Calculated properties

- Hg₂Li₂TeO₆ (C2/m): DFT-r2SCAN mean atomic volume 13 Å³/atom
- AuCa₃ (Cmcm): DFT-r2SCAN mean atomic volume 33 Å³/atom [expt.: AuCa3 (Pnma): volume = 33.03 Å³/atom (diffraction)]
- PdSr₂Ge₃ (Fmmm): DFT-r2SCAN mean atomic volume 24 Å³/atom
- Cs₄CmO₅ (I4): DFT-r2SCAN mean atomic volume 24 Å³/atom
- Fe₄YP₂ (P4₂/mnm): DFT-r2SCAN mean atomic volume 14 Å³/atom
- AgCeBaSeS₂ (Cmcm): r²SCAN+rVV10 mean atomic volume 27 Å³/atom
- Li₂KBN₂ (I4/mmm): DFT-r2SCAN mean atomic volume 12 Å³/atom
- IrNb (P2₁/m): DFT-r2SCAN mean atomic volume 16 Å³/atom [expt.: IrNb (P4/mmm): volume = 15.66 Å³/atom (diffraction)]
- Mg2Pd2Pt3 (C2/m): DFT-r2SCAN mean atomic volume 15 Å³/atom
- Tl₈TeCl₆ (R-3): r²SCAN+rVV10 mean atomic volume 33 Å³/atom
- BaRhNp2S4 (Cmcm): DFT-r2SCAN mean atomic volume 24 Å³/atom
- SnLi₄Se₄ (Pnma): DFT-r2SCAN mean atomic volume 23 Å³/atom [expt.: volume = 22.50 Å³/atom (173 K, diffraction)]
- FeLi₃H₇ (Cm): DFT-r2SCAN mean atomic volume 7 Å³/atom
- Zn₃NiY₂ (Pmm2): DFT-r2SCAN mean atomic volume 19 Å³/atom
- YIrCu4 (F-43m): DFT-r2SCAN mean atomic volume 14 Å³/atom
- Ce2NiB10 (Pbam): DFT-r2SCAN mean atomic volume 10 Å³/atom [expt.: volume = 10.28 Å³/atom (diffraction)]
- Bi₂La₄PN₂ (C2/m): r²SCAN+rVV10 mean atomic volume 30 Å³/atom
- V₃Tl₂KF₁₂ (R-3m): r²SCAN+U mean atomic volume 16 Å³/atom
- C₇H₈CuN₄S₂ (P-1): r²SCAN+rVV10 mean atomic volume 11 Å³/atom [expt.: volume = 11.05 Å³/atom (100 K, diffraction)]
- Cu₂Rb₂Si₈O₁₉ (P2₁/m): r²SCAN+U mean atomic volume 15 Å³/atom [expt.: volume = 15.23 Å³/atom (diffraction)]
- Cu₂PbKBr₆ (P1): r²SCAN+rVV10 mean atomic volume 27 Å³/atom
- SrAg2ZnAl (Imm2): DFT-r2SCAN mean atomic volume 22 Å³/atom
- BiSn₂Au₃ (P2₁/m): DFT-r2SCAN mean atomic volume 24 Å³/atom
- MoY₂Ra₃O₉ (P-3m1): DFT-r2SCAN mean atomic volume 16 Å³/atom
- Ir₃EuGe₇ (R-3c): DFT-r2SCAN mean atomic volume 17 Å³/atom
- Rb2HgCdF6 (Fm-3m): DFT-r2SCAN mean atomic volume 18 Å³/atom
- ThBeSn (P63/mmc): DFT-r2SCAN mean atomic volume 23 Å³/atom
- PuScSr₂O₆ (P2₁/c): DFT-r2SCAN mean atomic volume 14 Å³/atom
- TiKCsSe₃ (C2/m): r²SCAN+rVV10 mean atomic volume 34 Å³/atom
- Sn₆RhSc₂ (Cmmm): DFT-r2SCAN mean atomic volume 23 Å³/atom
- C₁₀H₇Cu₃I₂N₂S (C2/m): r²SCAN+rVV10 mean atomic volume 13 Å³/atom
- In₃Y₆O (Cmc2₁): DFT-r2SCAN mean atomic volume 27 Å³/atom